[r2SCAN+rVV10] ordered GaP0.5As0.5 (Cm, No. 8), neutral H interstitial defect, under -0.75% of biaxial strain in the (11-20) plane ({110} on the underlying cubic axes), 36-atom cell, from the pure elements (remark: doubtful: it includes the strain energy of another functional's geometry): formation enthalpy = 2.01 eV
[PBEsol] (10-10) PdNiSi surface (P-62m, No. 189), 5.3 Å film: E_vac − EF = 4.77 eV
[HSE06] BaPbTi2O6 (I4mm, No. 107): calculated maximum bandgap in the neighbourhood of the Fermi energy = 3.177 eV, calculated E_LUMO − E_HOMO = 3.177 eV
[PBEsol] In2GaAs2Sb (P3m1, No. 156), neutral In vacancy (site 4 of 4), 36-atom cell, from the pure elements: formation enthalpy = 1.38 eV
[PBE] Mg2CdZnO4 (Cm, No. 8): a = 12.26 Å, lattice constant b = 3.367 Å, unit-cell parameter c = 5.864 Å, density = 4.521 g/cm3, nearest-neighbor distance averaged over all atoms = 2.021 Å, lattice angle β of the conventional cell = 118.2 °
[PBE] BST 50/50 (P4mm, No. 99), substitutional P on the O site (site 2 of 4), 1 in 24: total magnetic moment per cell = 1 μB, largest local spin magnetic moment μ_spin = 0.307 μB
[PBE0@PBE] β-InSe (P63/mmc), sheet, 2 layers: IP = 6.36 eV
[PBE] rhombohedral lithium metaniobate (R3c, No. 161), substitutional Zr on the Nb site, 1 in 8: calculated maximum bandgap in the neighbourhood of the Fermi energy = 3.359 eV, calculated E_LUMO − E_HOMO = 0.000 eV [measured: undoped LiNbO3 (R3c): optical gap 3.78 eV (single crystal, indirect, non-reduced crystal, optical absorption)]
[mBJ] SnSi2C3 (P3m1, No. 156): calculated maximum bandgap in the neighbourhood of the Fermi energy = 1.407 eV, calculated E_LUMO − E_HOMO = 1.407 eV
[PBE+D3(BJ)] NbW3S3Se5 (Pm, No. 6): E_form = -0.76 eV atom⁻¹
[PBEsol+U] cubic calcium titanium trioxide: cell volume per atom = 11.6 A^3/atom [measured: CaTiO3 (Pnma): volume 11.17 Å³/atom (diffraction)]
[MACE-MPA-0 (machine-learned potential)] CsCl-type ruthenium monoaluminide, neutral Al antisite on the Ru site, 32-atom cell, Al-rich: formation enthalpy = -1.16 eV
[LDA] monoclinic hafnium(IV) oxide (P2_1/c, No. 14), substitutional Zr on the Hf site, 1 in 8 (remark: doubtful: it includes the strain energy of another functional's geometry): substitution energy = 0.27 eV
[HSE06] Janus SnSSe (P3m1, No. 156): calculated smallest direct gap = 2.076 eV
[PBEsol] NiFe (C2/m, No. 12): density of states within about 0.2 eV of the Fermi energy = 0.865 states/eV per atom, ⟨vF⟩ = 3.000 10⁵ m/s, spin polarization near the Fermi level = -56.82 %, largest local spin magnetic moment μ_spin = 2.526 μB [measured: Fe0.5Ni0.5 (alloy, Fm-3m): ordered moment 2.6 μB (for Fe, neutron diffraction and magnetometry)]
[LDA] Bi2InSbS2Te4 (Pm), sheet, 1 layer (remark: doubtful: it includes the strain energy of another functional's geometry): E_form = -0.24 eV atom⁻¹
[PBE] half-Heusler yttrium platinum bismuth, neutral Bi vacancy, 24-atom cell: calculated E_LUMO − E_HOMO = 0.000 eV
[PBE] NbWO4 (Cmmm), (010) surface, 7.1 Å film: nearest-neighbor distance averaged over all atoms = 1.965 Å, film thickness (nucleus to nucleus) = 6.936 Å, minimum interatomic distance = 1.894 Å
[PBE] nickel trialuminide (Cmmm, No. 65), neutral Al vacancy (next to 10 Al and 2 Ni), 32-atom cell, Ni-rich (remark: doubtful): formation enthalpy = 0.23 eV
[MACE-MPA-0 (machine-learned potential)] (1 0 0) Ru3Ga surface (I4/mmm, No. 139), 7.4 Å film: specific surface energy = 2.07 J m⁻²
[PBE] YInGa2O6 (R3), neutral In-on-Y antisite, 40-atom cell: average outward movement of the atoms coordinating the defect site = -0.043 Å, max. displacement of host atoms = 0.072 Å
[HSE06] (1 1 0) titanium orthosilicate surface (Imm2, No. 44), 4.9 Å film: IP = 7.03 eV
[revPBE+D3(BJ)] MgCd2Cl6 (P-31m, No. 162), freestanding sheet, 2 layers (remark: doubtful): direction-averaged hole mass mh (harmonic mean) = 1.476 m0
[PBEsol] Li2Ga2Se3S (Cm), (010) surface, 5.9 Å film: specific surface energy = 0.30 J m⁻²
[PBEsol] RuCoGeSi (P2_1, No. 4): cell volume per atom = 12.5 A^3/atom
[LDA] ordered Sc0.75Al0.25N (R-3m, No. 166) (remark: doubtful: the gap is so narrow that the bands may be crossed or inverted): calculated smallest direct gap = 1.365 eV
[SevenNet-l3i5 (machine-learned potential)] SnGeS2 (Cm) (remark: doubtful: it relaxed to a cell whose proportions differ from the given one's by over 8%): cell volume per atom = 24.1 A^3/atom
[PBEsol] ordered Sn0.5Ge0.5Se2 (I-4, No. 82), substitutional Al on the Sn site, 12.5% Al: a = 5.753 Å, unit-cell parameter c = 10.10 Å, average distance from the impurity site to the 4 nearest atoms = 2.407 Å, per-atom volume change ΔV/V0 = -2.132 %
[PBE+D3] ordered GaSe0.5S0.5 (P6_3mc, No. 186), freestanding sheet, 3 layers: calculated smallest direct gap = 1.501 eV
[rSCAN] (0 0 1) face-centered cubic zinc metal surface, 9.6 Å film (remark: doubtful: it includes the strain energy of another functional's geometry): specific surface energy = 1.03 J m⁻² [measured: Zn (P63/mmc): mean surface energy 0.83 J/m² (solid at melting point)]
[PBE] Mg6Zn3CdO10 (Pm, No. 6): direction-averaged hole mass mh (harmonic mean) = 1.116 m0, ΔH_mix relative to Mg3Zn2O5 (R-3m) and Mg3Cd2O5 (R-3m) = 12.81 meV per atom
[PBE] ZrSiTe (P4/nmm), (100) surface, 9.3 Å film: E_vac − EF = 4.32 eV